Calculated properties

- magnesium orthosilicate (Mg$_2$SiO$_4$) (P$\bar{3}$m1, trigonal), Bi dopant on a Mg site (site 2 of 2), on 1 of 12 sublattice sites: LMBJ cell spin magnetic moment 1 μ_B, largest local magnetic moment (spin contribution) 0.444 μ_B
- RbCsTe$_3$ (Cc, monoclinic), As dopant on a Te site (5-fold site), on 1 of 18 sublattice sites: r²SCAN cell spin magnetic moment 1 μ_B, largest local magnetic moment (spin contribution) 0.260 μ_B
- cubic MoBaO$_3$, K dopant on a Ba site, x_K = 25%: PBEsol+DMFT maximum long-time d-shell magnetic moment in the paramagnetic phase 0.374 μ_B, max. d-shell μ$_{inst}$ 1.728 μ_B
- Ni$_2$PdCo (P$\bar{6}$m2, hexagonal), (11$\bar{2}$0) face, 7.7-Å-thick slab: r²SCAN (remark: doubtful: it includes the strain energy of another functional's geometry) surface energy σ 1.9 J/m^2
- W3MoC2 (P2/m), neutral C vacancy (site 2 of 4), 36-atom cell, from the pure elements: SOGGA (remark: doubtful: it includes the strain energy of another functional's geometry) energy of formation 0.9 eV
- CuZr$_4$C$_2$N (R$\bar{3}$m, rhombohedral), (11$\bar{2}$0) face, 4.9-Å-thick slab: GGA-PBEsol density of states within about 0.2 eV of the Fermi energy 0.524 states/eV per atom
- PdRhLa$_2$Ge$_4$ (Amm2, orthorhombic), (110) face, 7.7-Å-thick slab: HSE density of states within about 0.2 eV of the Fermi energy 0.355 states/eV per atom
- RhTeS$_2$ (R$\bar{3}$m, rhombohedral): GGA-PBEsol (remark: without LO-TO splitting) highest-frequency Γ mode without LO–TO splitting 361 cm⁻¹
- Bi$_2$Ba$_2$S$_5$ (C2/m, monoclinic), (100) face, 11.8-Å-thick slab: HSE theoretical min. direct gap 1.853 eV
- NiYGe$_3$ (Cmmm, orthorhombic), (100) face, 8.1-Å-thick slab: DFT-LDA theoretical bandgap 0.0 eV; vs experiment: bulk NiYGe3 (Cmmm): band gap 0 eV (a metal, no gap)
- CuPSe (Pnma): HSEsol theoretical bandgap 0.0 eV
- Zn$_2$Sr (P6/mmm, hexagonal), (11$\bar{2}$0) face, 11.1-Å-thick slab: HSE density of states within about 0.2 eV of the Fermi energy 0.591 states/eV per atom
- MoW$_4$Nb (Cmm2, orthorhombic), (010) face, 13.4-Å-thick slab: r²SCAN average nearest-neighbor distance 2.709 Å, extent of the slab's atomic coordinates along the surface normal 11.41 Å, minimum interatomic distance 2.662 Å
- SrCuBi (P-6m2): r²SCAN theoretical bandgap 0.0 eV
- Ir$_2$UGe$_2$ (I4/mmm, tetragonal): r²SCAN (remark: not the ground state) density of states within about 0.4 eV of the Fermi energy 0.587 states/eV per atom, spin polarization near the Fermi level 36.15 %, largest local magnetic moment (spin contribution) 2.362 μ_B
- Mo$_2$VNb (Fm$\bar{3}$m, cubic), (110) face, 8.8-Å-thick slab: WC density of states within about 0.2 eV of the Fermi energy 0.972 states/eV per atom
- Cd$_2$OS (Pnma, orthorhombic), neutral missing S atom, calculated in a cell of 32 atoms: HSE theoretical largest spacing between adjacent energy levels near the Fermi level 0.796 eV, theoretical energy of the lowest unoccupied state relative to the highest occupied state 0.796 eV
- Cr$_2$Sr$_3$O$_8$ (R$\bar{3}$m, rhombohedral), neutral N interstitial, calculated in a cell of 26 atoms: DFT-LDA density of states within about 0.4 eV of the Fermi energy 0.679 states/eV per atom, cell spin magnetic moment 0.000 μ_B
- Cu$_4$MnS$_5$ (I$\bar{4}$, tetragonal), (100) face, 8.1-Å-thick slab: HSE theoretical bandgap 0.0 eV
- Ca2Ni3GaGe4 (P-4m2), neutral Ni vacancy (5-fold site), 30-atom cell: GGA-PBEsol density of states within about 0.4 eV of the Fermi energy 0.451 states/eV per atom
- Al$_2$PdLa$_2$ (C2/m, monoclinic): GGA-PBEsol density of states within about 0.4 eV of the Fermi energy 0.766 states/eV per atom
- IrNb (Pmma, orthorhombic), Ti dopant on a Nb site (site 2 of 2), on 1 of 12 sublattice sites: GGA-PBEsol density of states within about 0.4 eV of the Fermi energy 0.860 states/eV per atom
- Cu$_4$Pt$_5$Co (P4/mmm, tetragonal), (101) face, 10.8-Å-thick slab: HSE (remark: doubtful: the cells may differ in a second way, such as a distortion that only some of them made, so their differences needn't come from the stated change) density of states within about 0.2 eV of the Fermi energy 0.365 states/eV per atom, spin polarization near the Fermi level -3.02 %, largest local magnetic moment (spin contribution) 2.471 μ_B
- WCuAl (P3112), (0001) surface, 8.5 Å film: r²SCAN work function Φ 4.5 eV
- Zn$_2$MgO$_3$ (P2$_1$/m, monoclinic), Al dopant on a Mg site, on 1 of 4 sublattice sites: r²SCAN unit-cell parameter a 5.242 Å, lattice parameter b 3.013 Å, lattice constant c 7.391 Å, average of the 6 shortest interatomic distances from the doping site 1.965 Å, relative change in volume per atom 1.324 %
- V6BC3 (C2/m): MACE-MPA-0 (machine-learned potential) bulk elastic modulus 287 GPa
- Sn$_2$Ge$_3$SSe$_4$ (Cm, monoclinic): GGA-PBEsol volumetric mass density 5.775 g cm⁻³, average distance from Se to its 3 nearest neighbors 2.741 Å
- PdRb$_2$N$_2$O$_4$Cl$_2$ (Cmce, orthorhombic), (100) face, 7.6-Å-thick slab: TASK EA 2.6 eV
- CsRbK2PdPtTe4 (P1): GGA-PBEsol mean atomic volume 34 Å³ per atom
- Pt$_5$SSe$_5$Te$_4$ (P3m1, trigonal), O dopant on a Se site (site 4 of 5), on 1 of 15 sublattice sites: HSE06+D3(BJ) density of states within about 0.4 eV of the Fermi energy 0.217 states/eV per atom
- Pd$_3$Ta (Pmmn, orthorhombic), (001) face, 9.7-Å-thick slab: GGA-PBEsol density of states within about 0.2 eV of the Fermi energy 0.594 states/eV per atom
- Y4Al4O11 (Pm), Ca substituting for Y (site 1 of 4), 1 in 8: r²SCAN unit-cell parameter a 5.179 Å, lattice parameter b 7.385 Å, lattice constant c 5.290 Å, average of the 8 shortest interatomic distances from the doping site 2.486 Å, relative change in volume per atom -0.021 %